PBEsol gives wurtzite ZnS (space group P63mc) (-1% biaxial strain in the (11-20) plane) a harmonic average of the effective mass of holes over crystal directions of 0.432 m₀, a Hill-averaged shear modulus GH of 33.58 GPa, a Young's modulus E in the Hill approximation of 88.84 GPa, a strain-induced change in total energy of 2.155 meV per atom and a direction-averaged in-plane stress σip (positive for tension) of -1.404 GPa. When unstrained ZnS (P63mc) is measured, the hole mass is 0.49 m_e (in the basal plane, top), the shear modulus is 33.3 GPa (single crystal) and the Young's modulus is 87.3 GPa (single crystal).